Calculated properties

In experiments on W0.5Mo0.5Se2 (monolayer, P63/mmc), the optical gap is 1.65 eV (monolayer, 12 K, photoluminescence). With r2SCAN+rVV10, we obtain for ordered W<sub>0.5</sub>Mo<sub>0.5</sub>Se<sub>2</sub> (Pmma, #51) a theoretical electronic band gap of 1.00 eV. Calculations on Br2 Cs2 Hf1 I4 (C2/m, #12) with hybrid DFT (HSE06) yield a theoretical electronic band gap of 3.09 eV. Calculations on La7 N14 Sr1 Zr6 (10-11) (R-3, #148) with DFT (r2SCAN) yield a surface energy per unit area of 1.07 J/m². With DFT (r2SCAN), we obtain for Cl6 Lu1 Sc1 (0001) (R-3, #148) a ΔE<sub>ads</sub>(CO) with the XC functional of this run of -0.05 eV. Calculations on Fe1 O9 Rb2 Si3 (P-1, #2) with r2SCAN+U yield a mean atomic volume of 13.5 A^3/atom. Calculations on In1 Sr4 (Pbcm, #57) with DFT (r2SCAN) yield a theoretical electronic band gap of 0.00 eV. Calculations on CsThIr4Ge4 (P4/mmm) with DFT (r2SCAN) yield a mean atomic volume of 21.7 A^3/atom. With hybrid DFT (HSE06), we obtain for Be2 Mg1 S1 Se3 Zn1 (Pm, #6) a theoretical smallest direct gap of 3.72 eV. Calculations on Os1 Te3 Zr5 (Pnma, #62) with DFT (r2SCAN) (remark: the magnetic order is undecided) yield a magnetization M of 0.04 μB per atom. With DFT (r2SCAN), we obtain for H2 Li1 O4 V1 (P2<sub>1</sub>, #4) a mean atomic volume of 13.3 A^3/atom. With DFT (r2SCAN), we obtain for As1 Pd1 Te2 Ti2 (R-3m, #166) a ΔE<sub>f</sub> of -0.71 eV atom⁻¹. Calculations on InGa3Sb4 (P-43m) with r2SCAN+rVV10 yield a mean atomic volume of 30.0 A^3/atom. With r2SCAN, with faces that a learned potential relaxed and DFT didn't, we obtain for B2 Bi1 Sc2 (P-6m2, #187) an E<sub>f</sub> (5 nm NP, from slabs relaxed by MLIP, not DFT) of -0.534 eV atom⁻¹. Calculations on Ge1 P2 Sc4 Se1 (P4/mmm, #123) with DFT (r2SCAN) yield a mean atomic volume of 19.7 A^3/atom. Calculations on Al2 N4 O2 Ti3 (R-3m, #166) with DFT (r2SCAN) yield a modulus of rigidity (G) of 89 GPa and a modulus of elasticity in tension of 215 GPa. With r2SCAN+rVV10, we obtain for W3SeS5 (Cc) a mass per unit volume of 7.86 g cm⁻³, an energy relative to the most stable decomposition products of 1 meV/atom and a cohesive energy of 5.67 eV atom⁻¹. With DFT (r2SCAN), we obtain for Ni1 Pd1 Ta8 (P4/mmm, #123) a mass per unit volume of 15.77 g cm⁻³, an energy relative to the most stable decomposition products of 95 meV/atom, a cohesive energy of 7.31 eV atom⁻¹ and a DOS at E<sub>F</sub> of 0.84 per eV per atom. Calculations on As4 Pd1 Pt1 (P2<sub>1</sub>/c, #14) with r2SCAN+rVV10 yield a modulus of rigidity (G) of 85 GPa and a modulus of elasticity in tension of 213 GPa. With DFT (r2SCAN), we obtain for TaNb2Ni9 (I4/mmm) a modulus of rigidity (G) of 99 GPa and a modulus of elasticity in tension of 260 GPa. Calculations on Hf3Ta3C5 (Cm) with DFT (r2SCAN) yield a mass per unit volume of 13.46 g cm⁻³, an energy relative to the most stable decomposition products of 18 meV/atom, a cohesive energy of 8.28 eV atom⁻¹ and a DOS at E<sub>F</sub> of 0.28 per eV per atom. With DFT (r2SCAN), we obtain for Al8 Mn5 (I4/m, #87) (nonmagnetic calculation) a mean atomic volume of 12.9 A^3/atom. When SiO2 (P3221) is measured, the volume is 13.03 Å³/atom (diffraction). Calculations on silicon(IV) oxide (SiO<sub>2</sub>) (R-3m, #166) with DFT (r2SCAN) yield a mean atomic volume of 15.0 A^3/atom. With DFT (r2SCAN), we obtain for Ni9 Pt4 Si1 Te25 (P3, #143) a modulus of rigidity (G) of 22 GPa and a modulus of elasticity in tension of 56 GPa. With r2SCAN+rVV10, we obtain for cubic perovskite rubidium magnesium trichloride a magnetization M of 0.00 μB per atom. With a learned potential, harmonic, on a structure that the potential relaxed and DFT didn't, we obtain for Ba20 Cu1 O42 Re1 W6 (R-3, #148) a MLIP-predicted lowest ω<sub>opt</sub>(Γ) (< 0 if imaginary) of -43 cm-1, a highest Γ-point phonon frequency without LO-TO splitting (machine-learning potential) of 825 cm-1, a minimum phonon frequency over cell-doubling q-points with a machine-learned interatomic potential (negative values denote imaginary frequencies) of -43 cm-1, a MLIP minimum phonon frequency ω<sub>min</sub> (negative if imaginary, otherwise 0) of -43 cm-1 and a MLIP maximum phonon frequency of 827 cm-1. Calculations on As1 Ga2 K1 S2 (P-4m2, #115) with G0W0 with spin-orbit coupling yield a theoretical electronic band gap of 2.33 eV. With DFT (r2SCAN), we obtain for Ge1 Sc1 Se3 (P-31m, #162) an ion-clamped dielectric constant (r²SCAN) of 7.85. With DFT (r2SCAN), we obtain for the (111) surface of IrPd3Pt4Si4 (P-43m) an E<sub>ad</sub> (intact CH<sub>4</sub>, r2SCAN) of -0.12 eV. With DFT (r2SCAN), we obtain for Al17 Co21 Pd1 Te2 (R3m, #160) (remark: the magnetic order is undecided) a maximum local moment m<sub>max</sub> of 2.18 Bohr magnetons, a saturation magnetization of 0.25 T, a spin polarization ratio at the Fermi energy (absolute value) of 26 % and an energy by which FM order is favored over the best competing order of 0.0 meV per magnetic atom. Calculations on germanium diarsenide (GeAs<sub>2</sub>) (Pbam, #55) with DFT (r2SCAN) yield a bulk elastic modulus of 19 GPa. With DFT (r2SCAN), we obtain for RbBiO2 (C2/c) a bulk elastic modulus of 28 GPa. With DFT (r2SCAN), we obtain for In1 K2 Na1 Sb2 (Ibam, #72) a ΔE<sub>f</sub> of -0.62 eV atom⁻¹.